| crystal | symmetry | case | measured | method | remark | result |
|---|---|---|---|---|---|---|
| Mn1 Ni2 Rh5 | I4/mmm, tetragonal | - | - | v2-sregTM | doubtful | net magnetization 0.15 Bohr magnetons per atom |
| Ru3Ge | Fm-3m | on the lattice of Fe3Ge | - | SCAN+rVV10 | - | net magnetization 0.36 Bohr magnetons per atom |
| O1 Pu1 | R-3m, rhombohedral | [1-100] axis strained uniaxially by +2.4% | - | PBEsol | - | maximum spin magnetic moment on a single atom 4.229 Bohr magnetons; E_strain 5.454 meV/atom; tension-positive uniaxial stress 4.754 GPa |
| thallium nitrite (TlNO2) | P3121, trigonal | - | - | SG4 | - | computed lowest direct bandgap 1.472 eV |
| Pt1 Ru2 W1 | Amm2, orthorhombic | (001) plane strained biaxially by -2% | - | revTPSS | - | volume 14.0 Å³/atom |
| CrPt5 | P4/mmm | - | - | PET-OMat-S (machine-learned potential) | - | volume 14.9 Å³/atom |
| Nb1 Pt7 | Fm-3m, cubic | - | - | HSE06 | doubtful: it includes the strain energy of another functional's geometry | formation energy per atom -0.36 eV atom⁻¹ |
| As2 O8 Pb1 Ti1 | P-3, trigonal | - | - | r²SCAN | doubtful | electron band mass 2.67 mₑ |
| Ag1 Bi1 Sn1 | Fddd, orthorhombic | - | - | SG4 | - | N(E) within ~0.4 eV of E_F 0.414 states/eV per atom |
| CuGaSi2O6 | R3 | at 5 GPa | - | HSE06 | - | volume 8.7 Å³/atom |
| CrB-type molybdenum monoboride | - | (100) plane strained biaxially by -0.5% | unstrained MoB (I41/amd): volume = 10.23 Å³/atom (diffraction) | HSE06 | - | volume 10.1 Å³/atom |
| cadmium oxide (CdO) | Fm-3m, cubic | - | - | LDA | - | N(E) within ~0.2 eV of E_F 0.202 states/eV per atom; avg. Fermi velocity v_F 2.438 10⁵ m/s; Hill-averaged shear modulus G_H 51.34 GPa; E_VRH 139.5 GPa; relative energy vs. the wurtzite polymorph -66.86 meV/atom; Poisson's ratio (Hill) 0.359 |
| Pd1 Pt5 Ta4 | P4/mmm, tetragonal | - | - | PET-OMAD-S (machine-learned potential) | - | volume 15.7 Å³/atom |
| Hf3 S4 Te4 V1 | P3m1, trigonal | - | - | LDA | - | net magnetization 0.07 Bohr magnetons per atom |
| Co1 Fe6 Pt1 | P-6m2, hexagonal | - | - | r2SCAN+rVV10 | not the ground state | N(E) within ~0.2 eV of E_F 0.604 states/eV per atom; spin polarization near E_F -55.84 %; maximum spin magnetic moment on a single atom 3.003 Bohr magnetons |
| C1 F5 N1 S2 | P-1, triclinic | (100) plane strained biaxially by +2% | - | rev-vdW-DF2 | - | E_strain 0.454 meV/atom; mean in-plane stress (negative in compression) 0.281 GPa |
| Ni1 Pt1 | P213, cubic | - | Ni0.5Pt0.5 (alloy, Fm-3m): saturation moment per atom = 0.22 μB (average moment per atom) | r2SCAN+rVV10 | - | net magnetization 0.66 Bohr magnetons per atom |
| Co2 Fe1 Zn3 | Cmmm, orthorhombic | - | - | r²SCAN | - | net magnetization 0.92 Bohr magnetons per atom |
| KTiF2Cl2 | P4/mmm | - | - | mBEEF | - | N(E) within ~0.2 eV of E_F 0.331 states/eV per atom; spin polarization near E_F 100 %; maximum spin magnetic moment on a single atom 0.959 Bohr magnetons |
| γ-magnesium hydride | - | [010] axis strained uniaxially by -1.6% | - | r2SCAN+D4 | - | electron band mass 0.53 mₑ |
| ordered Ge2.5Si1.5C3 | Cm, monoclinic | (001) plane strained biaxially by +1% | - | PBEsol | - | volume 12.9 Å³/atom |
| Nb1 Ru2 Zn1 | Fm-3m, cubic | - | - | r²SCAN | - | formation energy per atom -0.33 eV atom⁻¹ |
| CaAuBi | P63/mmc | - | CaAuBi (F-43m): volume = 26.80 Å³/atom (diffraction) | AM05 | - | volume 26.5 Å³/atom |
| rock-salt zirconium nitride | Fm-3m, cubic | - | - | AM05 | - | N(E) within ~0.2 eV of E_F 0.333 states/eV per atom; avg. Fermi velocity v_F 10.20 10⁵ m/s |
| C1 Cr2 N3 Ti2 | Cmm2, orthorhombic | [001] axis strained uniaxially by +1.5% | - | PBEsol+DMFT | - | largest lasting magnetic moment of any d shell in the paramagnetic regime 2.520 Bohr magnetons; largest instantaneous d-shell magnetic moment 2.883 Bohr magnetons |
| Pt1 Se3 Sn1 | P-1, triclinic | ordered variant in C2/m | - | HSE06 | - | computed energy gap 1.58 eV |
| La1 Mn2 O7 Sr2 | I4mm, tetragonal | ferromagnetically ordered | La1 Mn2 O7 Sr2 (bilayer Ruddlesden-Popper, tetragonal, type-A AFM, I4/mmm): ordered moment = 2.63 μB (for Mn, 20 K, single crystal neutron diffraction) | PBEsol | - | N(E) within ~0.4 eV of E_F 0.138 states/eV per atom; spin polarization near E_F 38.45 %; maximum spin magnetic moment on a single atom 3.120 Bohr magnetons |
| Ga1 Mn1 N1 O1 | Pca21, orthorhombic | - | - | PBEsol | not the ground state; doubtful | n at 589 nm 2.465 |
| gray arsenic | - | - | volume = 21.52 Å³/atom (299 K, diffraction) | r2SCAN+D3(BJ) | - | volume 21.6 Å³/atom |
| S1 Se3 Sn1 W1 | Pm, monoclinic | - | - | r2SCAN+rVV10 | - | volume 23.6 Å³/atom |
| Co1 Ni3 | I4/mmm, tetragonal | - | - | PET-OMat-S (machine-learned potential) | - | Hill-averaged shear modulus G_H 96.86 GPa; E_VRH 248.8 GPa; elastic stiffness coefficient c11 269.4 GPa; elastic stiffness coefficient c12 153.6 GPa; elastic stiffness coefficient c13 152.8 GPa; elastic stiffness coefficient c33 270.8 GPa |
| Ni3Ge | Fm-3m | - | - | PBEsol | - | N(E) within ~0.2 eV of E_F 0.687 states/eV per atom; avg. Fermi velocity v_F 4.490 10⁵ m/s |